SnZnAsSb(11-20) surface (R3m, no. 160), 4.3 Å thick by BLYP (remark: doubtful: it includes the strain energy of another functional's geometry) -> surface energy σ 0.2 J m-2
MoAs2 (C2/m, no. 12) by DFT-PBEsol -> mean atomic volume 17 Å³ per atom; vs measured: MoAs2 (C2): volume 16.77 Å³/atom (diffraction)
ordered Sn0.5Ge0.25Si0.25 (P3m1, no. 156), neutral tin vacancy (V_Sn) (next to 1 Ge and 3 Sn), 36-atom simulation cell, with respect to the elemental phases by MACE-MPA-0 (machine-learned potential) -> energy of formation 0.3 eV
ZnSn7O8 (Pmm2, no. 25) by DFT (LDA) -> calculated maximum bandgap in the neighbourhood of the Fermi energy 0.629 eV, calculated energy of the lowest unoccupied state relative to the highest occupied state 0.629 eV
ordered W0.5Mo0.5SSe (Pm, no. 6), sheet, number of layers: 1 by DFT-PBE -> VBM depth below vacuum 5.5 eV
KAlTe2 (I4/mcm), (101) surface, 8.0 Å film by DFT (LDA) -> CBM depth below vacuum 3.0 eV
face-centered cubic Rh(111) surface, 8.7 Å thick by DFT (r2SCAN) -> WF 5.1 eV; vs measured: work function 5.6 eV ((111) face)
3R-MoSe2, sheet, number of layers: 1 by PBE+D3(BJ) -> average distance from each atom to its closest neighbor 2.531 angstrom, thickness between the outermost atoms 3.354 angstrom, cell length a 3.283 angstrom
NbS2, neutral sulfur vacancy (V_S) in a sheet, simulation box of 36 atoms by DFT-PBEsol -> WF 5.9 eV
2H-WSSe (P63mc, no. 186) by r2SCAN+D3(BJ) -> electron effective mass 0.51 m_e
Ga3AsSb2(11-20) surface (P3m1, no. 156), 4.3 Å thick by r2SCAN+D4 -> CBM depth below vacuum 3.9 eV
AlIn2Cu3O6 (C2/m, no. 12), neutral indium vacancy (V_In), 36-atom simulation cell, with respect to the elemental phases by DFT-PBEsol (remark: doubtful) -> energy of formation 4.9 eV
ZrTiHfSe4Te2 (Cm, no. 8) by r2SCAN+D3(BJ) -> mean interatomic distance between hafnium and its 6 nearest neighbouring atoms 2.758 angstrom, mean interatomic distance between titanium and its 6 nearest neighbouring atoms 2.683 angstrom
molybdenite (MoS2) (P63/mmc, no. 194), iron incorporated on the molybdenum sublattice (Fe_Mo), on 1 of 8 sublattice sites by rVV10 -> total spin magnetic moment of the cell 2 μ_B, largest on-site spin moment 1.795 μ_B
InGa3N4 (Pm), neutral Ga vacancy (site 3 of 3), 32-atom cell by DFT-PBE -> calculated maximum bandgap in the neighbourhood of the Fermi energy 0.651 eV, calculated energy of the lowest unoccupied state relative to the highest occupied state 0.184 eV; vs measured: In0.25Ga0.75N (alloy, wurtzite, P63mc): band gap 2.71 eV (film, spectroscopic ellipsometry)
B2NP (R3m, no. 160), gallium incorporated on the boron sublattice (Ga_B) (next to 1 N), on 1 of 26 sublattice sites by DFT (r2SCAN) -> energy of substitution 4.5 eV
GaInS3 (C2/m, no. 12) by PET-OMAD-S (machine-learned potential) -> bulk elastic modulus 61 GPa
Hg2NaSI (P4/mmm, no. 123) by DFT-PBE (remark: doubtful: the cell and its end members may not have kept one structure) -> mixing enthalpy with respect to Pm-3m Na3SI and Pm-3m Hg3SI -63.41 meV atom⁻¹
TiPtSi2 (Pmn21), (010) surface, 10.9 Å film by DFT (r2SCAN) -> WF 4.1 eV
SnInSc6C2 (Fm-3m, no. 225) by PET-OMat-S (machine-learned potential) -> shear sound speed (polycrystalline) 4.155 km/s, Debye characteristic temperature from elastic data 512.5 K
AlCuRu2(100) surface (Pmn21, no. 31), 4.3 Å thick by PW91 (remark: doubtful) -> electronic DOS in a window of about ±0.2 eV centered on the Fermi energy 0.486 states/eV per atom
Sn2SiGeO8 (Immm) by DFT-PBE -> enthalpy of formation -1.6 eV/atom
ordered TiGe0.5Si1.5(100) surface (C2, no. 5), 6.3 Å thick by DFT-PBE -> electronic DOS in a window of about ±0.2 eV centered on the Fermi energy 0.642 states/eV per atom
Al2PtCo (Pmc21, no. 26) by SevenNet-0 (machine-learned potential) (remark: doubtful: it relaxed to a cell whose proportions differ from the given one's by over 8%) -> mean atomic volume 14 Å³ per atom